Simulation summary

PET-OMat-S (machine-learned potential) predicts that ordered Sn0.25Si0.25Ge0.5 (Pmm2, orthorhombic) (uniaxially strained by -1.6% along [100]) has an atomic volume of 25.6 Å³ per atom.
DFT-r2SCAN predicts that CdHg3S2Te2 (R3m, rhombohedral) (remark: without LO-TO splitting) has a highest Γ-point phonon frequency of 265 cm^-1.
PET-MAD-S 1.6 (machine-learned potential) predicts that Ga3N2As (P3m1) (+1% biaxial strain in the (10-10) plane) has a lowest zone-centre optic mode frequency (negative when imaginary) of 40.81 cm^-1.
DFT-PBEsol predicts that CaPbHf2O6 (Imm2) (+1% biaxial strain in the (100) plane) (remark: without LO-TO splitting) has a highest Γ-point phonon frequency of 780 cm^-1.
DFT (LDA) gives D022 NbAl3 a density of states within about 0.2 eV of the Fermi energy of 0.154 states/eV per atom and a mean Fermi speed of 2.984 10⁵ m/s.
GW (G₀W₀@r2SCAN) predicts that ZnTlAlSe3Te (P1) has a calculated lowest direct bandgap of 1.465 eV.
DFT-r2SCAN gives Cr2MoVN4 (P3m1, trigonal) (+1.6% (0001) biaxial strain) an atomic volume of 8.9 Å³ per atom.
optPBE-vdW predicts that Ti6Ga2C (P4/mmm, tetragonal) has a density of states within about 0.2 eV of the Fermi energy of 1.067 states/eV per atom.
DFT-r2SCAN gives PdNiSn4 (P4/mmm, tetragonal) (P = 6 GPa) a density of states within about 0.2 eV of the Fermi energy of 0.364 states/eV per atom.
DFT-r2SCAN gives MgCd3Se2Te2 (Cmm2, orthorhombic) a hole eff. mass (directional harmonic avg.) of 0.302 m_0, a polycrystalline shear modulus in the Voigt-Reuss-Hill approximation of 14.74 GPa, an E_Hill of 39.87 GPa, a Poisson's ratio νH in the Hill approximation of 0.352 and a polycrystalline longitudinal sound velocity of 3.553 km s⁻¹.
DFT-PBEsol gives ordered Zn0.2Hg0.8Se (I-4m2, tetragonal) an atomic volume of 27.4 Å³ per atom.
DFT-PBEsol predicts that ordered CdSe0.6Te0.4 (Imm2, orthorhombic) (-0.8% (010) biaxial strain) has a strain-induced change in total energy of 0.875 meV/atom and an average in-plane stress (tensile positive) of -0.575 GPa.
PET-OMat-S (machine-learned potential) predicts that MgSe2 (R-3m, rhombohedral) (+3.6% biaxial (0001) strain at constant perpendicular cell length) (remark: without LO-TO splitting) has a highest Γ-point phonon frequency of 254 cm^-1.
DFT-PBEsol predicts that AlSb3S2Se4 (Cm, monoclinic) (remark: without LO-TO splitting) has a highest Γ-point phonon frequency of 451 cm^-1.
DFT-HSE06 gives CaIn2O4 (Fd-3m, cubic) (-1.2% (001) biaxial strain) a calculated energy band gap of 3.58 eV. Experiment gives unstrained CaIn2O4 (orthorhombic, Pnma) a band gap of 3.88 eV (powder, diffuse reflectance).
r2SCANh gives InGa2AlSb4 (Amm2) a calculated energy band gap of 0.89 eV.
DFT-PBEsol gives Zr3SSeTe4 (P3m1, trigonal) (-1% (0001) biaxial strain) a density of states within about 0.2 eV of the Fermi energy of 0.238 states/eV per atom.
DFT-r2SCAN gives In5GaAs2Sb4 (C2) (+4.5% biaxial strain in the (001) plane) a strain-induced change in total energy of 31.85 meV/atom and an average in-plane stress (tensile positive) of 3.415 GPa.
OFR2 gives WRuAg2 (Cmcm, orthorhombic) an atomic volume of 15.5 Å³ per atom.
DFT-r2SCAN predicts that Fe (Fm-3m, cubic) (remark: doubtful) has a density of states within about 0.2 eV of the Fermi energy of 1.595 states/eV per atom, a mean Fermi speed of 3.787 10⁵ m/s, a polycrystalline shear modulus in the Voigt-Reuss-Hill approximation of 185.6 GPa, an E_Hill of 465.4 GPa, a single-crystal elastic constant C11 of 456.5 GPa and a single-crystal elastic constant C12 of 244.2 GPa. When Fe (Im-3m) is measured, the shear modulus is 81.6 GPa (293 K). When Fe (ferrite, Im-3m) is measured, the Young's modulus is 206 GPa.
DFT-HSE06 gives Pd2Ga2Ge (P-3m1, trigonal) a calculated energy band gap of 0.00 eV.
SevenNet-0 (machine-learned potential) predicts that In2Al3As2Sb3 (R3m) (-4.5% biaxial strain in the (0001) plane) has a strain-induced change in total energy of 32.38 meV/atom and an average in-plane stress (tensile positive) of -4.086 GPa.
DFT-HSE06 gives TiMo2Al9 (Fmmm, orthorhombic) an atomic volume of 15.0 Å³ per atom.
DFT-r2SCAN gives chalcopyrite-type ZnSnP2 (+2.4% (100) biaxial strain) an atomic volume of 23.1 Å³ per atom.
optB86b-vdW predicts that PtNiAl2 (Fm-3m, cubic) has a density of states within about 0.2 eV of the Fermi energy of 0.389 states/eV per atom, a mean Fermi speed of 7.980 10⁵ m/s, a Drude plasma energy ħω_p averaged over directions of 7.250 eV and a ρ0λ averaged over transport directions of 8.010 10⁻¹⁶ Ω m².
DFT-HSE06 predicts that ordered Sr0.8Ba0.2S (I4/mmm, tetragonal) has a calculated lowest direct bandgap of 3.346 eV.
B1WC predicts that Ca2MgSbAs (Cmc2_1, orthorhombic) has a calculated energy band gap of 1.31 eV.
DFT-r2SCAN gives TaMo5 (Cmmm, orthorhombic) a unit-cell parameter a of 4.484 Å, a b-axis lattice constant of 9.521 Å, a cell parameter along the c axis of 4.489 Å, a calculated density of 11.45 g/cm3, a mean nearest-neighbour (NN) spacing of 2.735 Å and a shortest center-to-vertex distance in the Mo coordination polyhedron of 2.721 Å.
DFT-HSE06 predicts that LaGe5 (Immm) (+2.25% biaxial strain in the (100) plane) has a density of states within about 0.2 eV of the Fermi energy of 0.368 states/eV per atom, a strain-induced change in total energy of 8.409 meV/atom and an average in-plane stress (tensile positive) of 2.838 GPa.
DFT-r2SCAN predicts that MnCo2Ga3 (P4/mmm, tetragonal) (-3.6% biaxial (110) strain at constant perpendicular cell length) (remark: without LO-TO splitting) has a highest Γ-point phonon frequency of 287 cm^-1.
PET-OMat-S (machine-learned potential) gives RbGaBrCl2 (P1, triclinic) a speed of sound (shear waves, polycrystal) of 0.888 km s⁻¹ and a Debye characteristic temperature from elastic data of 88.72 K.
DFT-PBEsol predicts that VTa5Pt2 (P-4m2, tetragonal) has a bulk elastic modulus of 240 GPa.